Calculated properties

compound	symmetry	system	method	result	observed
MnGe	P213	-1.5% uniaxial strain along [001]	MACE-MPA-0 (machine-learned potential)	strain energy Es 1.929 meV per atom; applied uniaxial stress (σ > 0 for tension) -3.078 GPa	-
Br3In2Na	Immm	-	DFT-r2SCAN	cell volume per atom 32.9 Å^3/atom	-
FeCu2Ga	P4/mmm	-	DFT-r2SCAN	magnetic moment per atom 0.60 μB/atom	-
Nb	Im-3m	-1% uniaxial strain along [001]	LAK	cell volume per atom 18.9 Å^3/atom	unstrained Nb (Im-3m): volume = 18.56 Å³/atom (diffraction)
AgInS2O8	C2/m	-	r2SCAN0	onset energy of strong light absorption (abs. coeff. 10/μm) 8.398 eV; R at 589 nm 5.171 %; n at 589 nm 1.589; optical constant k at λ = 589 nm 0.000; n at 193 nm 1.788; optical constant k at λ = 193 nm 0.086	-
PdNi2Cd	P4/mmm	-	v2-sregTM	magnetic moment per atom 0.29 μB/atom	-
Hf3In3IrPd	P-6	-	HSE03	mean density of states in a window of roughly ±0.2 eV centred on EF 0.345 states/eV per atom	-
Ag2HgSSiTe3	Cm	-	PET-MAD-S 1.6 (machine-learned potential)	GH 10.04 GPa; VRH-averaged elastic modulus E 26.88 GPa; ν (Hill average) 0.339; longitudinal sound velocity vl (polycrystalline) 2.604 km s⁻¹; polycrystalline transverse sound velocity 1.284 km s⁻¹; Debye temperature derived from elastic moduli 139.2 K	-